First-principles data

When RhCeGe3 (I4mm) is measured, the ordered moment is 0.45 μB (for Ce, the amplitude of a spin-density wave, at 1.5 K, by neutron diffraction, on a powder). According to DFT-r2SCAN, RhCeGe3 (I4mm) (remark: the magnetic order is undecided) has a maximum magnetic moment on an individual atom of 0.96 μB, a volume magnetization μ_0M of 0.00 T, a modulus of the electron spin polarization P(E_F) of 0.00 % and a min(E_non-FM) − E_FM of -3 meV per magnetic atom.

According to DFT-r2SCAN, AlLa3O6 (Cmc21) has a total magnetic moment per atom of 0.0 μ_B/atom.

At the DFT-HSE06 level, Ba2TeF2 (I4/mmm) shows a calculated band gap of 3.2 eV.

According to DFT-r2SCAN, AgSr2Ge3 (Fmmm) has a calculated band gap of 0.0 eV.

According to DFT-r2SCAN, NaBa4B3N6 (Im-3m) has a static dielectric constant κ of 17.

At the DFT-r2SCAN level, AlMg30NaO32 (P4/mmm) shows a V/N of 9 A^3/atom.

At the r2SCAN+rVV10 level, InCdPS (R3m) shows a mass density of 4.76 g/cm³, an energy relative to competing phases of 12 meV atom⁻¹ and a cohesive energy (E_coh) of 3.21 eV/atom.

According to DFT-r2SCAN, interstitial S in Zr2Ti2GaC3 (P63/mmc) (remark: with one Ga atom pushed out of its site, with the framework broken) has a S binding energy (one added atom) of 1.24 eV.

At the r2SCAN+U (on a learned potential's structures, which DFT didn't relax again where its forces were small, with any size correction from that potential's own relaxations) level, WMgF6 (R-3) shows an activation energy for fluorine migration by the vacancy mechanism along the most favourable path of 0.27 eV.

At the r2SCAN+rVV10 level, SnSr2 (Pnma) shows a K_0 of 28 GPa.

At the r2SCAN+rVV10 level, FeBiCa2S5 (Pnma) shows a V/N of 23 A^3/atom.

According to DFT-r2SCAN, MnZrGe2 (Pbam) has a lowest antisite pair formation energy of 1.95 eV.

According to DFT-HSE06, TiTlSbO6 (P312) has a calculated band gap of 3.0 eV.

According to r2SCAN+rVV10, Zn5Ca (P6/mmm) has a mass density of 6.06 g/cm³, a cohesive energy (E_coh) of 2.03 eV/atom and a DOS at the Fermi level of 0.303 per eV per atom.

According to SCAN, Ag2Ba2Te3 (R-3m) has an E_form of -1.2 eV/atom.

According to DFT-HSE06, Ge15VTe8Se8 (P1) has a calculated band gap of 0.9 eV.

According to DFT-r2SCAN, the (103) surface of SrAg2Sn2 (I4/mmm) has a surface energy γ of 0.6 J m⁻².

According to DFT-r2SCAN, GaZr6N4 (Cmcm) has a V/N of 14 A^3/atom.

According to DFT-r2SCAN, the (031) surface plane of CuNaSe2 (Pnnm) has a surface energy γ of 0.3 J m⁻².

At the DFT-r2SCAN level, a dilute Lu impurity in Hf5MgN6 (C2/m) shows a dilute heat of solution of Lu of -2.41 eV, an enthalpy of dissolution per Lu atom at saturation of 0.11 eV and a lattice volume change per dissolved lutetium atom of 5.2 Å3.

According to G₀W₀@r2SCAN, Mg3MoO6 (R3) has a calculated E_g (G0W0) of 4.50 eV.

At the the study of a defect (r2SCAN, against HSE06's band edges) level, a bromine interstitial defect (Br(i)) in SnCdCu2Se2S2 (C2) shows a defect formation energy for a midgap Fermi level, minimized over the allowed atomic chemical potentials of 2.82 eV and an energy to form the interstitial from its elemental reservoir at a mid-gap Fermi level of 1.74 eV.

At the r2SCAN+rVV10 level, interstitial S in CdZnTe2 (P-4m2) shows a S binding energy (one added atom) of -0.88 eV, a ΔV on adding one S atom of 20.4 Å3 and a net cell magnetic moment change ΔM for one added S atom of 0.00 μB.

According to DFT-r2SCAN, AlZr2Si (Amm2) has an average energy of a set of vacancies of 2.70 eV.